Calculated properties

CuDySi (space group P6_3/mmc, no. 194) by MACE-MPA-0 (machine-learned potential) => mean atomic volume 18.6 A^3/atom [experiment: volume 18.40 Å³/atom (diffraction)]
Al7GaP8 (space group P3m1, no. 156), neutral Al-on-P antisite (Al_P) (site 3 of 8), 48 atoms per supercell by DD-PBE0 (remark: doubtful: the moment doesn't fit the electron count, so bands are partly filled on this k-mesh) => computed maximum gap around the Fermi energy 0.603 eV, computed HOMO-LUMO energy gap ΔEHL 0.000 eV, total spin magnetic moment of the cell 1 μB, maximum site-projected spin moment 0.124 μB
Nb5S2 (space group I4/mmm, no. 139) by DFT (PBEsol) => D(E) averaged from about 0.2 eV below to about 0.2 eV above EF 0.670 states/eV per atom, isotropic shear modulus μ (Hill approximation) 40.42 GPa, Hill-averaged Young's modulus 110.5 GPa, C11 283.7 GPa, C12 137.8 GPa, C13 77.84 GPa
BaYB12 (space group P4/mmm), Ga substituting for B (site 1 of 3), 1 in 24 by DFT (r2SCAN) => D(E) averaged from about 0.4 eV below to about 0.4 eV above EF 0.073 states/eV per atom
AgMg6Rh (space group I4/mmm, no. 139), (100) face, film 11.4 angstroms in thickness by TM (remark: doubtful: it includes the strain energy of another functional's geometry) => surface formation energy 1.14 J m-2
Cu3Ga2Pd4 (space group P-3m1, no. 164), (10-10) face, film 3.6 angstroms in thickness by DFT (PBEsol) => surface formation energy 1.74 J m-2
Sc2Au3Ag (space group P4mm) by r²SCAN+SOC (remark: doubtful: it includes the strain energy of another functional's geometry) => E_f -0.78 eV/atom
Pt4Si4Zr3 (space group C2/m, no. 12), Bi-on-Si substitution (Bi_Si) (next to 6 Pt and 3 Zr), 1/12 substitution by DFT (PBEsol) (remark: doubtful: it relaxed to a cell whose proportions differ from the given one's by over 8%) => ΔE_sub 3.14 eV
α-Co2Si, Mn-on-Co substitution (Mn_Co) (site 1 of 2), 1/16 substitution by hybrid DFT (HSE06) (remark: doubtful: it includes the strain energy of another functional's geometry) => ΔE_sub -1.15 eV
Au2Se4SiSr (space group I222, no. 23), (100) face, film 13.1 angstroms in thickness by PBEsol+D3 (remark: doubtful: it includes the strain energy of another functional's geometry) => surface formation energy 0.79 J m-2
orthorhombic Ba2O4Si (space group Pnma, no. 62), Nb-on-Si substitution (Nb_Si), 1/4 substitution by N12 => total spin magnetic moment of the cell 1 μB, maximum site-projected spin moment 0.363 μB
NbCo9Al2 (space group P4/mmm), neutral N interstitial, 48-atom cell by DFT (PBEsol) => D(E) averaged from about 0.4 eV below to about 0.4 eV above EF 1.219 states/eV per atom, spin polarization P close to the Fermi level -50.18 %, total spin magnetic moment of the cell 32.01 μB, maximum site-projected spin moment 1.482 μB